monoclinic YScSi2O7 (C2, No. 5) by GW (G0W0 from PBEsol) → theoretical smallest direct gap 7.461 eV
rhombohedral Co3PtPd8Ni4 (R3m, No. 160), pressure: 4 GPa by DFT-PBEsol → a-axis lattice constant 2.645 Å, unit-cell parameter c 101.2 Å, volumetric mass density 11.85 g/cm³, average nearest-neighbor distance ⟨dNN⟩ 2.534 Å, shortest Pd–neighbor distance in the first coordination shell 2.551 Å, first-shell Pd bond distance (max.) 2.780 Å
CuPt-ordered GaP0.5As0.5 (R3m, No. 160) by DFT-PBE → theoretical band-gap energy 1.35 eV [measured: GaP0.5As0.5 (alloy, F-43m): band gap = 2.0 eV (300 K)]
Ti2TaAlC2 (P63/mmc), -3.6% biaxial strain in the (0001) plane by DFT-PBE → theoretical band-gap energy 0.00 eV
L12 LuAl3, +2% (001) biaxial strain, out-of-plane dimension fixed by DFT-PBEsol → lowest optical phonon frequency at Γ (imaginary shown as negative) 167.4 cm^-1
wurtzite BeTe by GW (G0W0 from PBEsol) → theoretical smallest direct gap 3.751 eV [measured: BeTe (zinc blende, F-43m): smallest direct gap = 4.1 eV (300 K, optical reflection)]
α-MgCl2, biaxial ε∥ = +1.2%, (0001) plane by PBE+D2 → theoretical band-gap energy 5.42 eV [measured: unstrained MgCl2 (R-3m): band gap = 9.2 eV]
tetragonal Pb2SnZrO6 (P4/mmm, No. 123), pressure: 12 GPa by SevenNet-0 (machine-learned potential) → mean atomic volume 13.5 Å^3/atom
tetragonal ordered CsCl0.8I0.2 (P4/mmm, No. 123) by DFT-PBE (remark: without LO-TO splitting) → highest Γ-point phonon frequency 139 cm^-1
cubic BaLaTi2O6 (Fm-3m, No. 225) by SevenNet-0 (machine-learned potential) (remark: without LO-TO splitting) → highest Γ-point phonon frequency 630 cm^-1
monoclinic ScYGaN3 (Cm, No. 8) by DFT-r2SCAN → effective mass of electrons 0.33 m₀
cubic PtTiSi (F-43m, No. 216) by optB88-vdW → total magnetic moment per atom 0.07 μ_B/atom
cubic Laves phase ZrZn2, pressure: 5 GPa by DFT (LDA) → theoretical band-gap energy 0.00 eV [measured: ZrZn2 (cubic Laves, MgCu2 type, Fd-3m) at ambient pressure: band gap = 0 eV (a metal, no gap)]
EuAl2Te4 (P4/nbm) by PBE+U → a-axis lattice constant 8.342 Å, unit-cell parameter c 6.757 Å
Ga3Te2Se, isolated sheet, +3% equibiaxial in-plane strain by DFT-PBE (remark: doubtful) → electron affinity 4.12 eV
Ge3N4 (P31c) by DFT-HSE06 → theoretical smallest direct gap 3.837 eV